{"formula": "tetragonal ordered W₀.₅Mo₀.₅O₃", "sg": "#99", "case": "+0.8% uniaxial strain along [100]", "xc": "HSEsol", "remark": "doubtful: it includes the strain energy of another functional's geometry", "strain energy per atom [meV atom⁻¹]": 2.728}
{"formula": "orthorhombic IrPtSi₂", "sg": "#26", "case": "on the lattice of IrNiSi2", "xc": "r2SCAN", "DOS near E_F (about ±0.2 eV) [states/eV per atom]": 0.179}
{"formula": "trigonal HfSi₄C₅", "sg": "#156", "xc": "HSE06@PBE", "computed bandgap energy [eV]": 2.0}
{"formula": "MnZrO3", "sg": "R-3", "case": "on the lattice of MnTiO3", "xc": "r2SCAN+rVV10", "max. atomic spin moment m_s [μB]": 4.407}
{"formula": "orthorhombic Ni₅Au₈Ag₂", "sg": "#58", "xc": "PBE", "ΔE_f [eV per atom]": 0.1}
{"formula": "tetragonal Mn₃IrN", "sg": "#115", "case": "-2.4% uniaxial strain along [100], other dimensions held", "xc": "PBE", "mean NN distance [Å]": 2.052, "minimum distance from Mn to its nearest neighbors [Å]": 1.891, "first-shell Mn bond distance (max.) [Å]": 1.935}
{"formula": "L10 AuCu", "case": "at 6 GPa", "lab value": "AuCu (tetra-auricupride, P4/mmm) at ambient pressure: density 15.03 g/cm³; AuCu (P4/mmm) at ambient pressure: a = 2.8, c = 3.67 Å (diffraction)", "xc": "PBE", "a [Å]": 2.843, "cell length c [Å]": 3.572, "theoretical density [g cm⁻³]": 14.98, "mean NN distance [Å]": 2.689, "minimum distance from Au to its nearest neighbors [Å]": 2.689, "first-shell Au bond distance (max.) [Å]": 2.843}
{"formula": "tetragonal CsLiSnN₂", "sg": "#115", "xc": "PBEsol", "a [Å]": 3.744, "cell length c [Å]": 6.776, "theoretical density [g cm⁻³]": 5.009, "mean NN distance [Å]": 2.299, "minimum distance from Cs to its nearest neighbors [Å]": 3.056, "first-shell Cs bond distance (max.) [Å]": 3.744}
{"formula": "YSc3InN5", "sg": "Cm", "case": "+1.2% uniaxial strain along [010]", "xc": "PBE", "computed bandgap energy [eV]": 0.7}
{"formula": "tetragonal ordered Sn₀.₅Si₀.₅O₂", "sg": "#119", "xc": "PBE", "hole conductivity effective mass (directional harmonic mean) [m₀]": 2.815, "arithmetic mean of the Voigt and Reuss shear moduli [GPa]": 66.98, "isotropic Young's modulus in the Voigt–Reuss–Hill (VRH) scheme [GPa]": 176.4, "C11 [GPa]": 242.6, "C12 [GPa]": 99.79}
{"formula": "TiSnF₈", "case": "sheet, -1% biaxial strain in its plane", "xc": "PBEsol", "ionisation energy [eV]": 10.4}
{"formula": "Pb2ZrTiO6", "sg": "I4/m", "case": "-1.6% biaxial strain in the (001) plane", "xc": "PBEsol", "out-of-plane strain normal to (001) [%]": 1.320}
{"formula": "hexagonal AlB₃N₄", "sg": "#187", "case": "at 4 GPa", "xc": "PBE0", "computed bandgap energy [eV]": 5.6}
{"formula": "monoclinic ScB₃O₆", "sg": "#5", "xc": "PBEsol", "remark": "doubtful: it includes the strain energy of another functional's geometry", "ΔE_f [eV per atom]": -2.7}
{"formula": "rhombohedral Ni₄SnAs₁₀", "sg": "#160", "xc": "PBE", "max. atomic spin moment m_s [μB]": 0.000}
{"formula": "B2 cobalt aluminide", "lab value": "bulk modulus 162 GPa (CsCl type)", "xc": "EAM (force field)", "bulk modulus B [GPa]": 131}